Simulation summary

Within GFN1-xTB (tight binding), ordered Ge0.2Si0.8C [P3m1] (under biaxial strain of -0.5% in the (0001) plane) is found to have a calculated smallest direct gap of 2.928 eV.
ordered GeS0.5Te0.5 [Cm] (+2.4% strain along [100], no Poisson relaxation) was studied in TPSS, where its calculated band gap equals 0.64 eV.
the Ag-Cd-In compound Ag2CdIn [Pmm2] was studied in GGA-PBE, where its density equals 9.105 g/cm³, its mean distance to the nearest neighbour equals 2.988 Å, its lattice constant a equals 3.192 Å, its lattice constant b equals 4.821 Å, its lattice constant c equals 5.250 Å and its mean distance from the In site to its 12 nearest neighbours equals 3.069 Å.
Ni4NbZrSi4 (nickel niobium zirconium silicide) [Cmmm] was studied in optB88-vdW, where its calculated band gap equals 0.00 eV.
Within DFT-LDA, Mo3CrN4 [C2/m] is found to have a calculated band gap of 0.00 eV.
A two-dimensional crystal of PbSiCS was studied in GGA-PBEsol (remark: doubtful), where its ionization energy equals 4.47 eV.
the Li-Au-Cd compound LiAu6Cd [P4/mmm] was studied in AM05, where its volume equals 16.9 Å³/atom.
Within SevenNet-l3i5 (machine-learned potential), ordered Sn0.5Si0.5C [R3m] is found to have an energy of formation of 0.41 eV/atom.
When ZnO (wurtzite, P63mc) is measured, the band gap is 3.37 eV (bulk). Within HSE06@PBE, ZnO (zinc oxide) [P63mc] is found to have a calculated band gap of 2.39 eV.
PbAl2HfO6 (lead aluminum hafnium oxide) [Imm2] was studied in WC, where its mean electron mass equals 1.12 m_e.
Mn6InSb [P-6m2] (no spin) was studied in WC, where its density of states within about 0.2 eV of the Fermi level equals 2.465 states/eV per atom.
the Fe-Pt-Ni compound Fe3Pt2Ni [P4/mmm] was studied in WC (remark: not the ground state), where its net moment equals 1.67 μB/atom.
the Ti-Nb-Ru compound TiNbRu2 [Pmma] (under biaxial strain of -1% in the (001) plane) was studied in PET-OMAD-S (machine-learned potential), where its volume equals 14.7 Å³/atom.
When LaHg (Pm-3m) is measured, the volume is 28.85 Å³/atom (diffraction). CsCl-type LaHg was studied in revPBE, where its volume equals 29.8 Å³/atom.
YBaCuFeO5 [P4mm] was studied in DFT-LDA, where its volume equals 11.9 Å³/atom.
A two-dimensional crystal of ZrSnS4 (zirconium tin sulfide) was studied in r²SCAN, where its ionization energy equals 6.93 eV.
cubic BaZrO3 [Pm-3m] ((001) plane strained biaxially by +4.5%, remaining dimensions unchanged) was studied in AM05, where its energy relative to the unstrained cell equals 62.30 meV/atom and its mean in-plane stress, positive in tension equals 13.49 GPa.
When Ni (Fm-3m) is measured, the shear modulus is 80 GPa, the Young's modulus is 214 GPa (fcc) and the C11 is 250 GPa (rounded values). Within GGA-PBEsol, face-centered cubic Ni is found to have a density of states within about 0.2 eV of the Fermi level of 1.643 states/eV per atom, a mean Fermi velocity of 2.885 10⁵ m/s, a spin polarisation near the Fermi level of -79.76 %, a shear modulus (Hill average) of 107.5 GPa, a Young's modulus (Hill average) of 278.5 GPa and an elastic constant C11 of 315.3 GPa.
ordered GaP0.4As0.6 [I-4m2] (under biaxial strain of -2.4% in the (001) plane) was studied in DFT-LDA, where its hole mass (harmonic mean over directions) equals 0.143 m_e, its energy relative to the unstrained cell equals 10.91 meV/atom and its mean in-plane stress, positive in tension equals -3.439 GPa.
In the lab, Se (P3121) shows a hole mass of 1.4 m_e (trigonal, density-of-states), a shear modulus of 6.46 GPa (gray), a Young's modulus of 24 GPa, a C11 of 18.7 GPa (hexagonal, single crystal, 300 K) and a C12 of 6.6 GPa (single crystal). trigonal Se was studied in GGA-PBE, where its hole mass (harmonic mean over directions) equals 0.467 m_e, its shear modulus (Hill average) equals 6.40 GPa, its Young's modulus (Hill average) equals 15.66 GPa, its elastic constant C11 equals 7.60 GPa and its elastic constant C12 equals 2.52 GPa.
Within revPBE, the Au-Zn compound AuZn2 [Fm-3m] (in the AuAl2 lattice) is found to have a calculated band gap of 0.00 eV.
YGaN2 [P-4m2] was studied in DFT-LDA, where its mean electron mass equals 0.22 m_e.
ordered Sn0.5Ge0.5Se [P21/m] was studied in SCAN, where its hole mass (harmonic mean over directions) equals 0.242 m_e.
Within r²SCAN, the W-Li compound WLi [Pmma] is found to have a density of states within about 0.2 eV of the Fermi level of 0.600 states/eV per atom and a mean Fermi velocity of 4.705 10⁵ m/s.
WMoP2As2 [Cm] (+2% uniaxial strain along [001]) was studied in GGA-PBEsol, where its longest distance from W to its first shell of neighbours equals 2.596 Å and its mean transverse strain equals -0.521 %.
TiSn3S4Se4 [C2/m] (under biaxial strain of +1% in the (010) plane) was studied in SevenNet-l3i5 (machine-learned potential), where its energy relative to the unstrained cell equals 0.896 meV/atom and its mean in-plane stress, positive in tension equals 0.558 GPa.
ordered CdS0.5Se0.5 [P-4m2] was studied in Stillinger-Weber (force field), where its volume equals 26.2 Å³/atom.
Mn6IrAu [P-6m2] was studied in GGA-PBE, where its energy of formation equals 0.00 eV/atom.
Ti3NbSi8 (titanium niobium silicide) [C222] was studied in GGA-PBEsol, where its density of states within about 0.4 eV of the Fermi level equals 0.286 states/eV per atom.
Within GGA-PBE, the K-Hg compound KHg [P-1] ((001) plane strained biaxially by +3%, remaining dimensions unchanged) is found to have a density of states within about 0.2 eV of the Fermi level of 0.471 states/eV per atom.
Within PBE+D3(BJ), SnPt3SSe7 [P3m1] (+2.4% biaxial strain in the (0001) plane, other dimensions held) is found to have a mean distance to the nearest neighbour of 2.583 Å, a shortest distance from Se to its first shell of neighbours of 2.547 Å and a longest distance from Se to its first shell of neighbours of 2.740 Å.
Within GGA-PBEsol, LiAgCl2 [R-3m] (+1.6% uniaxial strain along [1-100], other dimensions held) (remark: without LO-TO splitting) is found to have a top optical phonon of 267 cm-1.